crystal, symmetry, case, theory, remark, result, experiment
t-HfO2, -, -, DFT (PBEsol), doubtful, mean distance to the nearest neighbour 2.076 Å; mean distance from the Hf site to its 4 nearest neighbours 2.076 Å, -
monoclinic B3Cd4O10Sb, "Cm, #8", -, PBE+D3, -, hole mass (harmonic mean over directions) 2.655 m_e, -
rhombohedral Ga2SeTe, "R3m, #160", "-3.6% biaxial strain parallel to (0001), zero out-of-plane strain", rev-vdW-DF2, -, lowest optical phonon at the zone centre (negative if imaginary) 50.03 cm⁻¹, -
tetragonal S2Sn, "I-42d, #122", -, DFT (PBEsol), -, volume 28 Å³ per atom, -
orthorhombic FeLi3N2, "Ibam, #72", -2.4% strain applied along the [010] axis, DFT (PBEsol), -, net moment 0.1 μB per atom, -
NiAs-type AuSn, -, -4.5% isotropic strain within the (11-20) plane, WC, doubtful, mean Fermi velocity 9.927 10⁵ m/s, -
D022 Al3V, "I4/mmm, #139", -, LDA+SOC, doubtful, density of states within about 0.2 eV of the Fermi level 0.219 states/eV per atom, -
cubic CdGa4O8Zn, "F-43m, #216", -3% isotropic strain within the (001) plane, SevenNet-l3i5 (machine-learned potential), -, volume 11 Å³ per atom, -
TiV2Si6, C222, -, DFT-LDA, -, lowest optical phonon at the zone centre (negative if imaginary) 141.4 cm⁻¹, -
orthorhombic N2SiZn, "Pna21, #33", -, DFT (PBEsol), -, mean electron mass 0.33 electron masses, -
monoclinic Cd7SSe2Te4, "Cm, #8", -0.8% isotropic strain within the (001) plane, DFT (PBE), -, longest distance from S to its first shell of neighbours 2.640 Å; strain normal to the (001) plane 1.043 %, -
monoclinic Ge3PdPt3Si, "Pm, #6", +0.8% isotropic strain within the (010) plane, DFT (PBEsol), -, lattice constant a 5.738 Å; lattice constant b 3.608 Å; lattice constant c 6.144 Å; density 12.24 g/cm³; mean distance to the nearest neighbour 2.477 Å; shortest distance from Pd to its first shell of neighbours 2.494 Å, -
orthorhombic CoFeNi4Pt2, "Pmmm, #47", -0.8% isotropic strain within the (001) plane, DFT-LDA, -, longest distance from Co to its first shell of neighbours 2.530 Å; strain normal to the (001) plane 0.960 %, -
monoclinic Mo2S3Se5W2, "Cm, #8", +1% isotropic strain within the (100) plane, GFN1-xTB (tight binding), doubtful, hole mass (harmonic mean over directions) 1.340 m_e, -
SbB2P3, Cmcm, -, DFT-LDA, -, density of states within about 0.4 eV of the Fermi level 0.315 states/eV per atom, -
trigonal La3O6Y, "P3m1, #156", +0.5% isotropic strain within the (0001) plane, DFT (PBE), -, "energy relative to the unstrained cell 0.495 meV/atom; mean in-plane stress, positive in tension 1.081 GPa", -
monoclinic AlInO3, "C2/m, #12", -, MACE-MPA-0+D3(BJ) (machine-learned potential), -, volume 12 Å³ per atom, -
trigonal AlBN6Sc4, "P3m1, #156", -, r2SCAN meta-GGA, -, energy of formation -1.4 eV per atom, -
monoclinic Li2O3Te, "Cc, #9", -0.5% isotropic strain within the (100) plane, DFT-LDA, -, computed smallest direct gap 3.067 eV, -
Hf3S5Se, -, "atomically thin sheet, biaxially strained in plane by +0.75%", DFT (PBEsol), -, electron affinity 5.1 eV, -
ε-FeSi-type NiSi, -, -, DFT (PBEsol), -, volume 11 Å³ per atom, NiSi (Pnma): volume 12.09 Å³/atom (diffraction)
rhombohedral Ge5N8Si, "R-3m, #166", -1.5% isotropic strain within the (0001) plane, DFT (PBE), -, "hole mass (harmonic mean over directions) 0.781 m_e; mean in-plane stress, positive in tension -9.766 GPa", -
Cu3SSe2, P4/nmm, -, DFT-LDA, -, density of states within about 0.4 eV of the Fermi level 0.737 states/eV per atom, -
trigonal O2Ti, "P3121, #152", "+2% biaxial strain parallel to (0001), zero out-of-plane strain", PET-OMAD-S+D3(BJ) (machine-learned potential), -, "energy relative to the unstrained cell 0.680 meV/atom; mean in-plane stress, positive in tension 0.350 GPa", -